Simulation summary

PET-MAD-S 1.6 (machine-learned potential) gives AgGeSiP3 (space group Cm) a lowest optical phonon at the zone centre (negative if imaginary) of 61.43 cm⁻¹.
DFT-r2SCAN predicts that W on the Ta site in TaLu2LaO7 (space group Cmcm) (site fraction 1/4) has a substitution energy of 3.57 eV.
DFT-HSE06 gives magnesium acetylide (MgC2) (space group P4_2/mnm) a lattice constant a of 3.926 Å, a lattice constant c of 4.943 Å, a density of 2.107 g/cm³, a mean distance to the nearest neighbour of 1.547 Å and a mean distance from Mg to its 2 nearest neighbours of 2.154 Å. When it is measured, a = 3.934, c = 5.021 Å (powder, diffraction) and the density is 2.1 g/cm³ (tetragonal).
DFT-PBEsol gives the (100) surface of Fe3N2 (space group Pnma) (8.5 Å film) (remark: doubtful) a net moment of 0.64 μB/atom.
DD-RSH-CAM predicts that Bi on the Sb site in SbSe2 (space group C2/m) (site fraction 1/12) has a calculated widest gap near the Fermi level of 1.127 eV and a calculated gap between filled and empty levels of 1.127 eV.
DFT-PBEsol predicts that InScS2(11-20) surface (space group R-3m) (t_film = 5.5 Å) has a surface energy of 0.80 J/m2.
SevenNet-l3i5 (machine-learned potential) predicts that Cs2RuCl6 (space group Fm-3m) has a volume of 32.1 Å³/atom.
DFT-r2SCAN gives Al3Ti2(100) surface (space group I4/mmm) (t_film = 8.3 Å) a density of states within about 0.2 eV of the Fermi level of 0.718 states/eV per atom.
DFT-r2SCAN predicts that Al2CuSe3I(010) surface (space group Cm) (t_film = 5.8 Å) has an electron affinity of 4.59 eV.
DFT-HSE06 predicts that SiGe(110) surface (space group Fmmm) (slab thickness 12.7 Å, H-passivated) has an ionization energy of 4.73 eV.
r²SCAN+rVV10 predicts that a sheet of PtInF6 (space group C2/m) (1 layer) (remark: doubtful: the average over energy may be far from the value at the Fermi level itself, and can even change the other way) has a density of states within about 0.2 eV of the Fermi level of 0.643 states/eV per atom.
DFT (LDA) gives the (11-20) surface of BaNi2Ge (space group R-3m) (8.2 Å film) a work function of 3.11 eV.
r²SCAN-L predicts that Fe on the W site in VTi2WC4 (space group R-3m) (site fraction 1/4) has a density of states within about 0.4 eV of the Fermi level of 0.376 states/eV per atom.
DFT-r2SCAN gives BiCoTlCl6(11-20) surface (space group P312) (t_film = 10.0 Å) (remark: doubtful: the cell isn't fully relaxed) a largest spin moment on one atom of 2.636 μB.
DFT-r2SCAN gives TaTiGe (space group I4/mmm) an energy of formation of -0.52 eV/atom.
r²SCAN+SOC predicts that Pb substituting for Ca in BaCaS2 (space group P63/mmc) (1 in 8) has a substitution energy of 3.80 eV.